Formula	Symmetry	Case	Method	Remark	Result	expt.
PbGe2SiO8	C2	-	MACE-MPA-0 (machine-learned potential)	-	GH 17.48 GPa; aggregate Young's modulus Y (VRH) 37.52 GPa	-
HfO8Zr3	R-3m	-	MACE-MPA-0+D3(BJ) (machine-learned potential)	-	single-crystal elastic constant C44 162.5 GPa; Poisson's ratio (Voigt–Reuss–Hill average) 0.335; longitudinal acoustic velocity (polycrystalline average) 7.125 km s⁻¹; isotropic aggregate VS 3.549 km s⁻¹; θD from elastic constants 531.1 K	-
GePtZr	F-43m	-	GGA-PBE	-	single-crystal elastic constant C44 73.42 GPa; Poisson's ratio (Voigt–Reuss–Hill average) 0.318; longitudinal acoustic velocity (polycrystalline average) 4.741 km s⁻¹; isotropic aggregate VS 2.447 km s⁻¹; θD from elastic constants 301.0 K	-
ScSnSe2I	I-4m2	+1% uniaxial strain along [001]	GGA-PBE	-	volume 34 Å³/atom	-
Li3Mn3O8Sb	C2/m	-	GGA-PBEsol	-	volume 10 Å³/atom	-
Ga3In2N5	C2	-	HSE06@PBE	-	computed direct band gap 1.735 eV	Ga3In2N5 (alloy, P63mc): band gap = 2.05 eV (film, optical transmission)
MoTe4W	-	nanosheet	GGA-PBE	doubtful: it includes the strain energy of another functional's geometry	formation energy -0.2 eV atom⁻¹	-
ferroelectric orthorhombic hafnium dioxide	-	+1.5% biaxial (001) strain at constant perpendicular cell length	GGA-PBEsol	-	⟨dNN⟩ 2.083 Å; shortest O–neighbor distance in the first coordination shell 2.057 Å; longest O bond length in the first coordination shell 2.280 Å	-
AsMnPt	P-62m	ferromagnetic configuration	r²SCAN	-	net magnetization 1.3 μB/atom	-
Br6PbTi	-	nanosheet, uniaxial strain of +3.2% parallel to the shortest primitive vector	LDA	-	elastic strain energy 0.683 meV atom⁻¹; σ2D (uniaxial, tensile positive) 0.144 N/m	-
Bi2MgTiZr2	Immm	+2% isotropic strain within the (001) plane	r²SCAN	-	density of states N(E) averaged over approximately EF ± 0.2 eV 0.568 states/eV per atom	-
Ge3SiO8	P2/m	+2.4% biaxial strain in the (010) plane	rSCAN	-	average electron effective mass 0.29 m_0	-
AsIn2P	P-4m2	-	HSE	-	computed energy gap 0.5 eV	-
t-zirconium oxide	-	at 3 GPa	LDA	without LO-TO splitting	maximum zone-center phonon frequency (no LO-TO splitting) 674 cm⁻¹	ZrO2 (tetragonal, P42/nmc) at ambient pressure: highest zone-centre phonon = 648 cm⁻¹ (powder, Raman spectroscopy)
HgSe3Si	Cm	at 1.5 GPa	LDA	-	density of states N(E) averaged over approximately EF ± 0.2 eV 0.077 states/eV per atom	-
InGa2AlO6	Cm	at 9 GPa	PW91	doubtful	hole effective mass mh* harmonically averaged over directions 2.258 m_0	-